Calculated properties

## Pt2AuGa (P4/mmm)
r2SCAN meta-GGA results
bulk modulus: 199 GPa

## perovskite SmTiO₃
r²SCAN+U results
bulk modulus: 188 GPa

## Sr2Ir2CuSi3 (Amm2)
r2SCAN meta-GGA results
bulk modulus: 111 GPa

## rhombohedral AgNbF₆ (R3̄, #148)
r2SCAN meta-GGA results
bulk modulus: 11 GPa

## GdTiO3Cl (C2/m)
r2SCAN meta-GGA results
bulk modulus: 98 GPa

## monoclinic K₃SiS₃ (C2/m, #12)
r²SCAN+rVV10 results
bulk modulus: 26 GPa

## monoclinic Sc₆SiSe₃S₂ (C2/m, #12)
r2SCAN meta-GGA results
bulk modulus: 89 GPa

## orthorhombic HfTa₃Si₂ (Fmm2, #42)
r2SCAN meta-GGA results
bulk modulus: 206 GPa

## L21 DyAu₂In
r2SCAN meta-GGA results
bulk modulus: 104 GPa

## tetragonal HfTiMoAu (P4mm, #99)
r2SCAN meta-GGA results
bulk modulus: 164 GPa

## hexagonal Au₂InSb (P6̄m2, #187)
r2SCAN meta-GGA results
bulk modulus: 90 GPa

## cubic Pd₆In₂B (Fm3̄m, #225)
r2SCAN meta-GGA results
bulk modulus: 162 GPa

## Hf3Zr3MnTe2 (P-62m)
r2SCAN meta-GGA results
bulk modulus: 115 GPa

## tetragonal CaLaRu₂Sn₂ (P4mm, #99)
r2SCAN meta-GGA results
bulk modulus: 69 GPa

## monoclinic Co(NO₃)₂·2H₂O (P2₁/c, #14)
r²SCAN+U+rVV10 results
bulk modulus: 29 GPa

## pyrochlore Sm₂Sn₂O₇
r2SCAN meta-GGA results
bulk modulus: 185 GPa
experiment: bulk modulus 194 GPa (polycrystal, ultrasonic resonance)

## monoclinic TiIr₂ (C2/m, #12)
r2SCAN meta-GGA results
bulk modulus: 288 GPa

## tetragonal Hf₄MnZn₃ (P4/mmm, #123)
r2SCAN meta-GGA results
bulk modulus: 135 GPa

## MnCr3(PO4)6 (P1)
r²SCAN+U results
bulk modulus: 66 GPa

## tetragonal K₅Te₃ (I4/m, #87)
r²SCAN+rVV10 results
bulk modulus: 18 GPa

## rhombohedral Ni₂ScTaO₆ (R3, #146)
r²SCAN+U results
bulk modulus: 192 GPa

## monoclinic ordered TiTe₀.₅S₁.₅ (Pm, #6)
r²SCAN+rVV10 results
bulk modulus: 33 GPa

## monoclinic RuTeSe (P2₁/c, #14)
r2SCAN meta-GGA results
bulk modulus: 126 GPa

## monoclinic C₁₄H₁₀CuN₆O₄ (Cc, #9)
r²SCAN+rVV10 results
bulk modulus: 20 GPa